Q: What does HSE06+D3(BJ) give for tetragonal Hf3Te2 (I4/mmm, #139)?
A: The lowest zone-center optical phonon frequency (negative if imaginary) is 70.37 cm^-1.

Q: What does PET-OMat-S (machine-learned potential) give for orthorhombic Ta3Pd (Cmmm, #65)?
A: The isotropic shear modulus μ (Hill approximation) is 58.46 GPa, the polycrystalline Young's modulus (Hill) is 159.3 GPa, the Voigt-Reuss-Hill Poisson ratio ν_VRH is 0.362, the polycrystalline longitudinal sound velocity is 4.178 km s⁻¹, the polycrystalline shear wave velocity is 1.942 km s⁻¹ and the Debye temperature from elastic constants is 251.3 K.

Q: What does AM05 give for rhombohedral CsInS2 (R-3m, #166)?
A: The conduction-band effective mass is 0.22 m₀.

Q: What does mBEEF give for MnCo2Sn (Fm-3m)?
A: The net magnetic moment μ is 1.32 μB/atom.
In experiments on it, the saturation moment per atom is 1.27 μB (saturation magnetisation).

Task: estimate the HSE result for orthorhombic Y3NbO7 (Cmcm, #63).
Answer: polycrystalline shear wave velocity 4.003 km s⁻¹ and Debye temperature from elastic constants 563.3 K

Task: estimate the r²SCAN result for CsRb2InBr3Cl (Pm) (+1.6% biaxial strain in the (001) plane) (remark: without LO-TO splitting).
Answer: highest phonon wavenumber at q = 0 (without LO–TO splitting) 133 cm^-1

Task: estimate the HSE result for trigonal ScZrSnN (P-3m1, #164).
Answer: calculated band gap 0.00 eV

Q: What does HSE give for tetragonal BaCaZn (I4mm, #107)?
A: The near-Fermi-level density of states (DOS, window half-width ≈ 0.2 eV) is 0.840 states/eV per atom and the mean Fermi speed is 3.667 10⁵ m/s.

Task: estimate the r²SCAN result for monoclinic Mg3ZnO4 (C2/m, #12) (+0.75% biaxial strain in the (100) plane).
Answer: average lattice thermal conductivity at 300 K 14.09 W/mK and direction-averaged lattice contribution to the thermal conductivity at 300 K with every element isotopically pure 14.60 W/mK

Task: estimate the HSE result for CoZn (Pm-3m) (remark: doubtful).
Answer: formation energy per atom -0.06 eV per atom

Task: estimate the rigid-ion Morse (force field) result for zinc metasilicate ilmenite (at 5 GPa).
Answer: atomic volume 8.9 Å3/atom
When ZnSiO3 (C2/c) at ambient pressure is measured, the volume is 11.05 Å³/atom (diffraction).

Q: What does rVV10 give for monoclinic Sb2BiPTe2Se4 (Cm, #8)?
A: The formation energy per atom is -0.15 eV per atom.

Task: estimate the GGA-PBEsol result for cubic MnNi7 (Fm-3m, #225) (-1.5% biaxial strain in the (001) plane) (remark: without LO-TO splitting).
Answer: highest phonon wavenumber at q = 0 (without LO–TO splitting) 321 cm^-1

Task: estimate the DFT-LDA result for SrNb2Pt2 (I4/mmm).
Answer: near-Fermi-level density of states (DOS, window half-width ≈ 0.2 eV) 1.123 states/eV per atom

Q: What does HSE give for tetragonal Ba3Sc2Cu2O5S2 (I4/mmm, #139)?
A: The calculated minimum direct energy gap is 2.990 eV.
In the lab, Ba3Sc2Cu2O5S2 (I4/mmm) shows a band gap of 3.27 eV (powder, diffuse reflectance).

Task: estimate the BLYP result for hexagonal LiBaBi (P63/mmc, #194).
Answer: hole effective mass mh* harmonically averaged over directions 0.162 m₀

Task: estimate the GGA-PBEsol result for SnGe (P-6m2) (remark: doubtful: the k-mesh, or the interpolation on it, may be too coarse).
Answer: average lattice thermal conductivity at 300 K 3.173 W/mK, 300 K lattice thermal conductivity (LTC) transverse to the c axis 3.555 W/mK, κph ∥ c at 300 K 2.408 W/mK and direction-averaged lattice contribution to the thermal conductivity at 300 K with every element isotopically pure 3.252 W/mK

Task: estimate the GGA-PBEsol result for trigonal SiC3 (P31m, #157).
Answer: polycrystalline longitudinal sound velocity 13.88 km s⁻¹, polycrystalline shear wave velocity 8.845 km s⁻¹ and Debye temperature from elastic constants 1449 K

Q: What does GGA-PBEsol give for trigonal InAlN2 (P3m1, #156) (+1% uniaxial strain along [0001])?
A: The hole effective mass mh* harmonically averaged over directions is 0.378 m₀, the elastic strain energy is 1.106 meV/atom and the applied uniaxial stress (σ > 0 for tension) is 2.867 GPa.

Task: estimate the HISS result for tetragonal ZrRh2Ga (I4/mmm, #139).
Answer: atomic volume 15.3 Å3/atom

Q: What does HSE give for K2PdSe2 (Immm)?
A: The calculated minimum direct energy gap is 2.371 eV.

Q: What does PBEsol+SOC give for rhombohedral LiRhF6 (R-3, #148)?
A: The near-Fermi-level density of states (DOS, window half-width ≈ 0.2 eV) is 0.680 states/eV per atom, the max. atomic spin moment ms is 1.123 μB and the maximum magnitude of the site-projected orbital moment is 0.230 μB.

Q: What does GAM give for rhombohedral BeCd3TeS3 (R3m, #160) (on the lattice of BeHg3TeS3) (remark: doubtful: this method may have relaxed the cell to another structure than the given one)?
A: The lowest zone-center optical phonon frequency (negative if imaginary) is 39.93 cm^-1.

Q: What does GGA-PBEsol give for tetragonal Sr2CaO2ClBr (I4mm, #107)?
A: The atomic volume is 20.6 Å3/atom.